Calculations on Ba₂SnPbO₆ (P4/mmm) (at a pressure of 8 GPa) with GGA-PBEsol yield a volume of 14.1 Å³/atom.

Calculations on AgLiSb₂Br₁₂ (R3̄m) (at a pressure of 5 GPa) with GGA-PBEsol yield a volume of 32.1 Å³/atom.

With DFT-LDA, we obtain for PbSi4C3Ge2 (P3m1) a volume of 14.4 Å³/atom.

Calculations on MgZnO₂ (R3̄m) (ε_[0001] = +1%, uniaxial) with r²SCAN yield a volume of 9.6 Å³/atom.

With SevenNet-0 (machine-learned potential), we obtain for Cd₄ZnO₅ (R3̄m) a volume of 12.9 Å³/atom.

Calculations on ScAlN₂ (P4/mmm) with GGA-PBEsol yield a volume of 9.9 Å³/atom.

Calculations on SrCaZr₂O₆ (Pmm2) with GGA-PBEsol yield a volume of 14.1 Å³/atom.

Calculations on Al₃In (I4/mmm) ((001) biaxial strain, ε = +1%) with GGA-PBEsol (remark: doubtful: the k-mesh, or the interpolation on it, may be too coarse) yield a volume of 18.7 Å³/atom.

With GGA-PBEsol, we obtain for RbGeBr₂I (P4/mmm) (at a pressure of 2 GPa) a volume of 32.5 Å³/atom.

With GFN1-xTB (tight binding), we obtain for GaAlP₂ (P3m1) ((112̄0) biaxial strain, ε = +2.4%) a volume of 22.7 Å³/atom.

With MACE-MPA-0 (machine-learned potential), we obtain for In3GaS4 (I-42m) a volume of 26.1 Å³/atom.

With DFT-LDA, we obtain for CdZnSSe (R3m) a volume of 22.6 Å³/atom.

With rev-vdW-DF2, we obtain for Ga₃B₃N₅As (P3m1) (at a pressure of 0.5 GPa) a volume of 10.1 Å³/atom.

Calculations on wurtzite indium phosphide (ε_[0001] = +1%, uniaxial) with r²SCAN yield a volume of 25.9 Å³/atom. When unstrained InP (F-43m) is measured, the volume is 25.03 Å³/atom (diffraction).

With PET-OMat-S (machine-learned potential), we obtain for Zr₂W₂C₃ (R3m) ((0001) biaxial strain, ε = -0.5%) a volume of 12.8 Å³/atom.

Calculations on Sr₂CuO₂I₂ (I4/mmm) (ε_[110] = -0.8%, uniaxial) with PBE+D3(BJ) yield a volume of 22.7 Å³/atom.

With r²SCAN, we obtain for CeHf3Si4 (Pm) a volume of 18.4 Å³/atom.

With PET-OMat-S (machine-learned potential), we obtain for Ga₂SbPAs₂ (I4̄m2) a volume of 26.1 Å³/atom.

Calculations on Ga₃P₂As (C222₁) with MACE-MPA-0 (machine-learned potential) yield a volume of 21.7 Å³/atom.

With MACE-MPA-0 (machine-learned potential), we obtain for Cu₃In (Pm3̄m) a volume of 14.4 Å³/atom.

Calculations on Cd5S2SeTe2 (R3m) with GGA-PBEsol yield a volume of 29.1 Å³/atom.

Calculations on titanium nitride with vdW-DF-cx yield a volume of 9.4 Å³/atom. In the lab, it shows a volume of 9.51 Å³/atom (diffraction).

With rigid-ion Morse (force field), we obtain for rutile-type ZrO2 (P42/mnm) (-2.25% biaxial strain in the (001) plane) a volume of 12.4 Å³/atom. As measured, unstrained ZrO2 (P21/c) has a volume of 11.74 Å³/atom (diffraction).

Calculations on WAg (Pm3̄m) with GGA-PBE yield a volume of 16.6 Å³/atom.

Calculations on Fe4SeTe3 (P-6m2) with GGA-PBEsol yield a volume of 16.7 Å³/atom.

With GGA-PBE, we obtain for rock-salt YSe (Fm-3m) a volume of 24.0 Å³/atom. In experiments on it, the volume is 23.19 Å³/atom (diffraction).

With SevenNet-l3i5 (machine-learned potential), we obtain for Sc₂PbSnO₆ (Pmm2) a volume of 16.0 Å³/atom.

Calculations on fluorite titanium dioxide with GGA-PBEsol yield a volume of 9.1 Å³/atom. Measurements on TiO2 (P42/mnm) find a volume of 10.41 Å³/atom (diffraction).

With GGA-PBEsol, we obtain for KRbO₈I₂ (R3̄m) a volume of 21.0 Å³/atom.

Calculations on HfW₂VO₈ (P2/m) with MACE-MPA-0 (machine-learned potential) yield a volume of 12.1 Å³/atom.

With GGA-PBE, we obtain for Ho₂YCo₂Si₃ (Cmcm) a volume of 18.0 Å³/atom.

With GGA-PBE, we obtain for zincblende zinc oxide ((111) biaxial strain, ε = -1%) a volume of 12.2 Å³/atom. When unstrained ZnO (P63mc) is measured, the volume is 11.80 Å³/atom (diffraction).